LiMoOsGa (F-43m) (keeping the LiMoOsAl lattice) was studied in DFT-HSE06, where its lowest ω_opt(Γ) (< 0 if imaginary) equals 172.6 cm-1.
Within DFT-r2SCAN, HfPtSi (F-43m) is found to have an a-axis length of 6.063 Å, a crystal density of 11.97 g/cm3, an average nearest-neighbor distance of 2.625 Å and a minimum distance from Pt to any other atom of 2.625 Å.
Within rVV10, Hf2ZrSSe5 (Cm) is found to have a directional harmonic mean hole mass ⟨1/m_h*⟩⁻¹ of 0.464 m_e, a Hill-averaged shear modulus G_H of 23.02 GPa, an E_Hill of 56.89 GPa, a Γ-point frequency of the computational cell's topmost phonon branch of 278.2 cm-1, a formation energy referenced to the P31m phases of Zr3SSe5 and Hf3SSe5 of 0.325 meV per atom and a Hill-averaged Poisson ratio of 0.235.
Within DFT-PBEsol, Ba2Ni3S5 (Cmmm) is found to have a lowest ω_opt(Γ) (< 0 if imaginary) of -82.42 cm-1.
Within mTASK, Mn3HgTe4 (P1) (+3% strain applied along the [010] axis) is found to have a largest atomic spin magnetic moment of 4.594 Bohr magnetons.
CsNa2SbO4 (I-42m) was studied in r2SCAN+D3(BJ), where its atomic volume equals 17.8 Å³/atom.
Within DFT-PBEsol, SnGe6C (R3m) is found to have a near-Fermi-level density of states (DOS, window half-width ≈ 0.2 eV) of 0.063 states/eV per atom.
ordered Cd0.5Hg0.5Se0.25S0.75 (C2) was studied in DFT-PBEsol, where its E_f equals -0.41 eV per atom.
CdZrZnSn (Pmmm) was studied in DFT-r2SCAN, where its electron-phonon coupling parameter equals 0.271 and its electron mean free path λ (300 K) equals 14.33 nm.
SiGe (P-4m2) (+3% uniaxial strain along [100]) was studied in MACE-MPA-0 (machine-learned potential), where its atomic volume equals 22.0 Å³/atom.
Within HSE12s, ZrTi2Se6 (R-3) (+4.5% biaxial strain in the (0001) plane) is found to have a calculated minimum direct band gap of 0.883 eV.
Within DFT-r2SCAN, KSbS2 (C2/c) (+1.5% uniaxial strain along [010]) is found to have an a-axis length of 8.800 Å, a unit-cell parameter b of 9.339 Å, a cell length c of 6.895 Å, a crystal density of 3.104 g/cm3, an average nearest-neighbor distance of 2.636 Å and a shortest bond length from S to its first coordination sphere of 2.437 Å. Measurements on KSbS2 (C2/c) find a = 8.75, b = 8.98, c = 6.84 Å (on the paper's own axes). Measurements on unstrained KSbS2 (monoclinic, C2/c) find a density of 3.26 g/cm³ (X-ray density).
Within DFT-PBEsol, ZrInSi2 (P4/mmm) (keeping the ZrInAl2 lattice) is found to have a calculated energy gap of 0.00 eV.
Within optPBE-vdW, AuZn2AlTe4 (I-42m) is found to have a compression modulus of 44 GPa.
Cd6TeSe5 (Cm) was studied in bond-order (force field), where its Hill-averaged shear modulus G_H equals 19.28 GPa, its E_Hill equals 51.13 GPa, its Γ-point frequency of the computational cell's topmost phonon branch equals 225.4 cm-1, its formation energy referenced to the R3m phases of CdSe and CdTe equals 6.101 meV per atom, its Hill-averaged Poisson ratio equals 0.326 and its v_L (polycrystal) equals 3.586 km s⁻¹.
Co2NiSi3P6 (C2) (P = 4 GPa) was studied in DFT-PBEsol, where its near-Fermi-level density of states (DOS, window half-width ≈ 0.4 eV) equals 0.457 states/eV per atom.